Computed values

Crystal	Space group	System	Theory	Remark	Result	observed
SiGe	#12	external pressure of 2 GPa	TM	-	calculated bandgap 0.48 eV	Si0.5Ge0.5 (alloy, amorphous): optical gap = 1.45 eV (film, hydrogenated a-Si,Ge:H, about 50 at.% Ge, glow discharge, Tauc plot)
Ti2GeSi2	Immm	-	PET-OMat-S (machine-learned potential)	-	polycrystalline shear modulus in the Voigt-Reuss-Hill approximation 80.65 GPa; Hill-averaged Young's modulus 198.0 GPa; Poisson's ratio (Voigt–Reuss–Hill average) 0.227; longitudinal acoustic velocity (polycrystalline average) 6.897 km s⁻¹; speed of sound (shear waves, polycrystal) 4.097 km s⁻¹; elastic-constant Debye temperature T_D 541.5 K	-
AuBa2Sb	#225	-	GAM	-	calculated minimum direct energy gap 0.792 eV	-
CuNbSe2	#186	-	HSE	doubtful	calculated minimum direct energy gap 1.548 eV	-
Al2InGa2As5	Cm	-2.4% biaxial strain in the (010) plane	PET-OMAD-S+D3(BJ) (machine-learned potential)	without LO-TO splitting	maximum zone-center phonon frequency (no LO-TO splitting) 380 cm⁻¹	-
TiCdO3	#36	-	MACE-MPA-0 (machine-learned potential)	-	atomic volume 12.0 A^3/atom	TiCdO3 (Pna21): volume = 11.03 Å³/atom (diffraction)
NiFe7	#166	-	GGA-PBEsol	-	magnetic moment 2.14 Bohr magnetons per atom	-
TiZnF6	#2	-	GGA-PBEsol	-	D_calc 3.417 g/cm3; mean nearest-neighbour (NN) spacing 1.887 angstrom; a-axis length 5.333 angstrom; b-axis length 5.334 angstrom; length of lattice vector c 5.437 angstrom; mean distance between the zinc site and the 6 closest atoms 2.016 angstrom	-